First-principles data

Q: What does PBEsol give for HgZnTe2 [I-42d] (at 4.5 GPa) (remark: without LO-TO splitting)?
A: The maximum zone-center phonon frequency (no LO-TO splitting) is 215 1/cm.

Task: estimate the HSE06 result for tetragonal SnZrTe [P4/nmm] (remark: doubtful).
Answer: near-Fermi-level density of states (DOS, window half-width ≈ 0.2 eV) 0.145 states/eV per atom

Q: What does B1WC give for B4PAsSb2 [Pmm2] (at 12 GPa)?
A: The calculated bandgap is 0.93 eV.

Task: estimate the HSE06 result for tetragonal Cd5S2Se2Te [I-4m2].
Answer: calculated direct gap E_g,dir 1.337 eV

Task: estimate the PBEsol result for tetragonal AgLuF4 [P4/mmm].
Answer: V/N 13.7 Å³ per atom

Q: What does HSE06 give for triclinic LuYB2 [P-1]?
A: The near-Fermi-level density of states (DOS, window half-width ≈ 0.4 eV) is 0.472 states/eV per atom, the highest Γ-point phonon frequency of the simulation cell is 916.5 1/cm and the alloy formation enthalpy from the Cmcm parent compounds YB and LuB is 1.902 meV atom⁻¹.

Q: What does mBEEF give for LuVO4 [I41/a] (on the lattice of ScVO4)?
A: The calculated direct gap E_g,dir is 2.965 eV.
In experiments on unstrained LuVO4 (I41/amd), the band gap is 3.8 eV (single crystal).

Q: What does r2SCAN give for Na4GaI5 [C2/m]?
A: The formation energy per atom is -1.36 eV/atom.

Q: What does PET-MAD-S 1.6+D3(BJ) (machine-learned potential) give for hexagonal WSi2 (ε_biax = +2% in the (10-10) plane, all other strains zero)?
A: The lowest optical phonon frequency at Γ (imaginary shown as negative) is 144.1 1/cm.

Task: estimate the Tersoff (force field) result for rhombohedral Ge3Si2 [R-3m] (ε_biax = +4.5% in the (0001) plane, all other strains zero).
Answer: lowest optical phonon frequency at Γ (imaginary shown as negative) 65.02 1/cm

Task: estimate the HSE06 result for cubic Pb6SiO8 [F-43m].
Answer: calculated bandgap 3.20 eV

Q: What does sX-LDA give for triclinic CuGeF6 [P-1] (ε_biax = -1.5% in the (001) plane, all other strains zero)?
A: The magnetization M is 0.12 μB/atom.

Task: estimate the PBEsol result for SrGeF6 [R-3].
Answer: bulk modulus B_0 5 GPa

Task: estimate the HLE17 result for orthorhombic Al3GaPAs3 [Amm2].
Answer: calculated direct gap E_g,dir 1.714 eV

Task: estimate the PBEsol+U result for tetragonal CuRb4KO2Se [P4/mmm] (remark: doubtful).
Answer: harmonic mean of the directional hole effective masses 2.091 m0

Task: estimate the PBEsol result for hexagonal MoSnS2Se2 [P-6m2] (remark: doubtful: it includes the strain energy of another functional's geometry).
Answer: formation energy per atom -0.40 eV/atom

Q: What does HSE06 give for orthorhombic AlAu2MgCa [F222]?
A: The near-Fermi-level density of states (DOS, window half-width ≈ 0.4 eV) is 0.396 states/eV per atom.

Task: estimate the HISS result for tetragonal NbZr3N4 [I4/mmm].
Answer: near-Fermi-level density of states (DOS, window half-width ≈ 0.2 eV) 0.320 states/eV per atom

Task: estimate the HSE06 result for rhombohedral Au3Na2KSbP [R3m] (ε_biax = +1.6% in the (0001) plane).
Answer: V/N 25.9 Å³ per atom

Task: estimate the LDA result for monoclinic WZnO4 [P2/c] (uniaxially strained by +1% along [010]).
Answer: V/N 10.7 Å³ per atom
Experiment gives unstrained WZnO4 (P2/c) a volume of 11.07 Å³/atom (293 K, diffraction).

Q: What does r2SCAN give for Y2S3 [C2/m]?
A: The calculated bandgap is 2.07 eV.
Measurements on Y2S3 (monoclinic, P21/m) find a band gap of 2.58 eV.

Q: What does GFN1-xTB (tight binding) give for hcp Ru?
A: The lowest optical phonon frequency at Γ (imaginary shown as negative) is 156.9 1/cm.

Q: What does HSE06 give for NaFeI4 [I-4] (remark: not the ground state)?
A: The max. atomic spin moment m_s is 3.855 Bohr magnetons.

Task: estimate the r2SCAN result for WRu5Al4 [P4/mmm].
Answer: lowest optical phonon frequency at Γ (imaginary shown as negative) 73.57 1/cm

Task: estimate the MS-PBEl result for tetragonal VGeO4 [I-4] (uniaxially strained by -2% along [001]).
Answer: max. atomic spin moment m_s 0.948 Bohr magnetons

Q: What does MACE-MPA-0 (machine-learned potential) give for tetragonal HfVCN [P4/nmm]?
A: The arithmetic mean of the Voigt and Reuss shear moduli is 128.0 GPa, the Young's modulus (Voigt–Reuss–Hill average) is 329.9 GPa, the single-crystal elastic constant C11 is 514.0 GPa, the single-crystal elastic constant C12 is 220.9 GPa, the single-crystal elastic constant C13 is 132.4 GPa and the single-crystal elastic constant C33 is 387.1 GPa.

Task: estimate the HSE06 result for Ca2PdCuP2 [P-6m2] (remark: doubtful: it includes the strain energy of another functional's geometry).
Answer: formation energy per atom -1.05 eV/atom

Q: What does MS2 give for NaCl-type GaN (ε_biax = -2% in the (111) plane)?
A: The V/N is 9.2 Å³ per atom.
Experimentally, unstrained GaN (P63mc) has a volume of 11.52 Å³/atom (diffraction).

Q: What does SevenNet-0 (machine-learned potential) give for monoclinic NbTaSc2O8 [C2]?
A: The aggregate shear-wave velocity V_S is 2.961 km s⁻¹ and the Debye temperature from elastic constants is 438.5 K.

Q: What does OFR2 give for monoclinic TlK2CsCl4 [P2/m] (ε_biax = +1.6% in the (001) plane)?
A: The calculated direct gap E_g,dir is 4.191 eV.

Q: What does r2SCAN give for orthorhombic NbTaHf2C4 [Cmmm]?
A: The unit-cell parameter a is 6.446 Å, the unit-cell parameter b is 9.080 Å, the unit cell dimension c is 3.217 Å, the volumetric mass density is 11.97 g/cm3 and the average nearest-neighbor distance is 2.265 Å.

Task: estimate the MACE-MPA-0 (machine-learned potential) result for tetragonal Nb2W2GeSi7 [P4mm] (remark: without LO-TO splitting).
Answer: maximum zone-center phonon frequency (no LO-TO splitting) 387 1/cm